[DFT (LDA)] As4S2TeSeCl4 [No. 8]: harmonic mean of the directional hole effective masses = 1.425 m₀
[DFT (r2SCAN)] Ag3Cd2PO6 [C2/m]: Debye temperature from elastic wave velocities = 305.4 K
[hybrid DFT (HSE06)] Sc3Ir2Zn [No. 123], on the lattice of Sc3Co2Zn: near-Fermi-level density of states (DOS, window half-width ≈ 0.2 eV) = 0.185 states/eV per atom
[rev-vdW-DF2] SbN9 [No. 148], at 2 GPa: median optical transition energy = 5.023 eV
[CHGNet 0.3.0 (machine-learned potential)] gamma-TaNO: average volume per atom = 13.7 Å^3/atom; vs measured: volume 13.51 Å³/atom (diffraction)
[DFT (r2SCAN)] Li2MnSiO4 (lithium manganese silicate) [No. 31]: magnetization M = 0.00 μB/atom
[DD-PBE0] Xe (xenon) [No. 229]: calculated direct band gap = 10.13 eV; vs measured: Xe (solid, Fm-3m): band gap 9.3 eV (55 K)
[SG4] InHBr2 [I4/mcm] (remark: doubtful: it relaxed to a cell whose proportions differ from the given one's by over 8%): E_f = -0.46 eV/atom
[DFT (PBEsol)] Zr2NbRh2 [No. 71]: E_f = -0.47 eV/atom
[DFT (PBEsol)] BaTiRuO6 [No. 149]: near-Fermi-level density of states (DOS, window half-width ≈ 0.4 eV) = 0.403 states/eV per atom, spin polarization near E_F = 67.54 %, maximum atom-resolved spin moment = 1.285 μ_B
[PET-OMat-S+D3(BJ) (machine-learned potential)] Zn8SeTe7 [No. 25] (remark: without LO-TO splitting): highest optical phonon frequency at Γ = 208 1/cm
[TM] Kr [Im-3m] (remark: doubtful: it includes the strain energy of another functional's geometry): structural energy difference ΔE relative to the fcc phase = 5.30 meV per atom
[DFT (PBEsol)] Ta3Co5 [No. 65], at 8 GPa: calculated E_g = 0.00 eV
[DFT (r2SCAN)] VCr2GaB4 [No. 47]: incompressibility = 258 GPa
[hybrid DFT (HSE06)] AgNi2VS4 [P-42m]: magnetization M = 0.25 μB/atom
[GW (G0W0 from HSE06)] InGaAl2N4 [No. 156]: calculated direct band gap = 2.757 eV
[SevenNet-l3i5 (machine-learned potential)] LiTaO3 [P4/mbm]: ΔE (vs. Cmcm phase) = -58.42 meV per atom
[DFT (r2SCAN)] Hf5TaAg2 [No. 115], -1.2% uniaxial strain along [001]: near-Fermi-level density of states (DOS, window half-width ≈ 0.2 eV) = 0.877 states/eV per atom, ΔE vs. the undeformed cell = 2.117 meV per atom, uniaxial stress (tension positive) = -2.860 GPa
[PET-OMAD-S (machine-learned potential)] Pb4Zn4Se2Te3S3 [No. 6]: lowest optical phonon frequency at Γ (imaginary shown as negative) = -44.49 1/cm
[DFT (LDA)] MgSc2Fe [P4/mmm], +2% biaxial strain in the (001) plane: average volume per atom = 18.5 Å^3/atom
[SCAN] Rb3Ag3As2 [R-3m], on the lattice of K3Ag3As2: calculated direct band gap = 1.377 eV
[r2SCAN0] PbZn5S4Te2 [No. 146]: calculated E_g = 3.90 eV
[DFT (r2SCAN)] Ti4Si5Ge3 [No. 8], on the lattice of Zr4Si5Ge3: average nearest-neighbor distance = 2.630 Å, average distance from the Ti site to its 10 nearest neighbors = 2.848 Å
[DFT (PBEsol)] MnAu6Cd [No. 12]: E_f = -0.09 eV/atom